Simulation summary

Task: estimate the PBEsol result for FeRb$_{3}$H$_{6}$ (space group Fm$\bar{3}$m).
Answer: K$_{0}$ 25 GPa

Q: What does r2SCAN give for Y$_{4}$AsN$_{2}$Se (space group P2/m)?
A: The K$_{0}$ is 116 GPa.

Task: estimate the EAM (force field) result for Co3AgCu2 (space group P3m1).
Answer: K$_{0}$ 140 GPa

Task: estimate the MACE-MPA-0 (machine-learned potential) result for NbW$_{5}$Ta (space group Fmm2).
Answer: K$_{0}$ 327 GPa

Task: estimate the HSE06 result for CaCu (space group Pm-3m).
Answer: K$_{0}$ 35 GPa

Q: What does SevenNet-l3i5 (machine-learned potential) give for Sn$_{2}$ZrLa$_{2}$ (space group Immm)?
A: The K$_{0}$ is 53 GPa.

Q: What does MACE-MPA-0 (machine-learned potential) give for AgAuSc (space group I4mm)?
A: The K$_{0}$ is 111 GPa.

Task: estimate the MACE-MPA-0 (machine-learned potential) result for PdZrBa$_{2}$O$_{6}$ (space group Fm$\bar{3}$m).
Answer: K$_{0}$ 134 GPa

Task: estimate the PBEsol result for Re$_{5}$Sc (space group C2/m).
Answer: K$_{0}$ 297 GPa

Q: What does HSE06 give for AlPTe$_{2}$Se$_{2}$ (space group P1)?
A: The K$_{0}$ is 17 GPa.

Q: What does MACE-MPA-0 (machine-learned potential) give for LaTlS2 (space group R-3m) (on the lattice of LaTlSe2)?
A: The K$_{0}$ is 26 GPa.

Task: estimate the HSE06 result for UGeS (space group I4/mmm) (remark: doubtful).
Answer: K$_{0}$ 110 GPa

Measurements on FeV (Pm-3m) find a bulk modulus of 176 GPa (ultrasonic pulse-echo).
Task: estimate the PBEsol result for FeV (space group Imma).
Answer: K$_{0}$ 193 GPa

Task: estimate the PET-MAD-S 1.6 (machine-learned potential) result for ordered Ta$_{0.125}$Nb$_{0.875}$ (space group I4/mmm).
Answer: K$_{0}$ 108 GPa

Task: estimate the rev-vdW-DF2 result for BaMgPF (space group P4/nmm).
Answer: K$_{0}$ 50 GPa

Q: What does PET-MAD-S 1.6 (machine-learned potential) give for Zn$_{5}$CdSe$_{2}$Te$_{4}$ (space group P3m1)?
A: The K$_{0}$ is 48 GPa.